Simulation summary

According to PET-OMAD-S (machine-learned potential), Ta2SiGe (Immm) (remark: without LO-TO splitting) has a highest optical phonon frequency at Γ of 387 1/cm.
As measured, GaAs (P63mc) has a highest zone-centre phonon of 267 cm⁻¹ (nanostructure, Raman scattering at room temperature). According to GFN1-xTB (tight binding), 2H-gallium monoarsenide (remark: without LO-TO splitting) has a highest optical phonon frequency at Γ of 216 1/cm.
Measurements on ZrC (Fm-3m) find a zone-centre TO phonon of 13 THz (zone-centre optical mode, TO and LO not distinguished). According to DFT-PBEsol, rock-salt ZrC (Fm-3m) (remark: without LO-TO splitting) has a highest optical phonon frequency at Γ of 442 1/cm.
According to CHGNet 0.3.0 (machine-learned potential), M'-type dysprosium orthotantalate (remark: without LO-TO splitting) has a highest optical phonon frequency at Γ of 777 1/cm.
At the PET-OMat-S (machine-learned potential) level, hcp zirconium (remark: without LO-TO splitting) shows a highest optical phonon frequency at Γ of 138 1/cm.
At the PET-OMAD-S (machine-learned potential) level, TlAlSb<sub>2</sub> (P-4m2) (remark: without LO-TO splitting) shows a highest optical phonon frequency at Γ of 292 1/cm.
At the EAM (force field) level, FePt2Ni (P2/m) (remark: without LO-TO splitting) shows a highest optical phonon frequency at Γ of 248 1/cm.
At the DFT (LDA) level, lithium hexafluoroaurate (R-3) (under biaxial strain of -1.6% in the (0001) plane) (remark: without LO-TO splitting) shows a highest optical phonon frequency at Γ of 632 1/cm.
When unstrained Sb2Te3 (rhombohedral, R-3m) is measured, the highest zone-centre phonon is 165 cm⁻¹ (Raman spectroscopy). According to PBE+D3(BJ), diantimony tritelluride (R-3m) (uniaxial strain ε = -0.75% along [11-20]) (remark: without LO-TO splitting) has a highest optical phonon frequency at Γ of 169 1/cm.
Experimentally, ScN (Fm-3m) has a highest zone-centre phonon of 340.7 cm⁻¹ (film, spectroscopic ellipsometry). At the PET-MAD-S 1.6+D3(BJ) (machine-learned potential) level, h-scandium(III) nitride (remark: without LO-TO splitting) shows a highest optical phonon frequency at Γ of 509 1/cm.
According to SevenNet-0 (machine-learned potential), FeCoPdMn (Pmmm) (remark: doubtful: it relaxed to a cell whose proportions differ from the given one's by over 8%; without LO-TO splitting) has a highest optical phonon frequency at Γ of 260 1/cm.
According to DFT-PBE, NiTi martensite (under biaxial strain of -3% in the (010) plane) (remark: without LO-TO splitting) has a highest optical phonon frequency at Γ of 258 1/cm.
According to MACE-MPA-0 (machine-learned potential), MgLaAlO<sub>4</sub> (I4mm) (remark: without LO-TO splitting) has a highest optical phonon frequency at Γ of 809 1/cm.
At the PET-OMat-S (machine-learned potential) level, Zr3N2 (R3m) (remark: without LO-TO splitting) shows a highest optical phonon frequency at Γ of 478 1/cm.
In the lab, NaCoO2 (R-3m) shows a highest zone-centre phonon of 586.4 cm⁻¹ (alpha, three-layer hexagonal cell, powder, 300 K, Raman). According to DFT-PBE, O3-type sodium cobalt oxide (remark: without LO-TO splitting) has a highest optical phonon frequency at Γ of 557 1/cm.
At the PW91 level, TaPF (Cmmm) (remark: without LO-TO splitting) shows a highest optical phonon frequency at Γ of 457 1/cm.
According to rev-vdW-DF2, zinc tin trioxide (R3m) (remark: without LO-TO splitting) has a highest optical phonon frequency at Γ of 559 1/cm.
According to PET-OMat-S (machine-learned potential), SnPbSi<sub>14</sub> (P-42m) (same cell size and shape as SnGeSi<sub>14</sub>) (remark: without LO-TO splitting) has a highest optical phonon frequency at Γ of 492 1/cm.
According to rev-vdW-DF2, WMoSTe<sub>3</sub> (P3m1) (remark: without LO-TO splitting) has a highest optical phonon frequency at Γ of 390 1/cm.
According to PET-OMat-S (machine-learned potential), V<sub>2</sub>NP (R-3m) (remark: without LO-TO splitting) has a highest optical phonon frequency at Γ of 602 1/cm.
According to DFT-PBEsol, In<sub>4</sub>AlSb<sub>5</sub> (Imm2) (remark: without LO-TO splitting) has a highest optical phonon frequency at Γ of 297 1/cm.
As measured, unstrained MoS2 (P63/mmc) has a highest zone-centre phonon of 470 cm⁻¹ (300 K, infrared reflectivity). At the DFT (LDA) level, rhombohedral moly disulfide (under biaxial strain of -0.75% in the (0001) plane) (remark: without LO-TO splitting) shows a highest optical phonon frequency at Γ of 473 1/cm.
According to MEAM (force field), NiFe2Co (I4/mmm) (remark: doubtful: it relaxed to a cell whose proportions differ from the given one's by over 8%; without LO-TO splitting) has a highest optical phonon frequency at Γ of 276 1/cm.
According to DFT-PBEsol, GaAlSb<sub>2</sub> (P3m1) (under biaxial strain of -1% in the (10-10) plane) (remark: without LO-TO splitting) has a highest optical phonon frequency at Γ of 330 1/cm.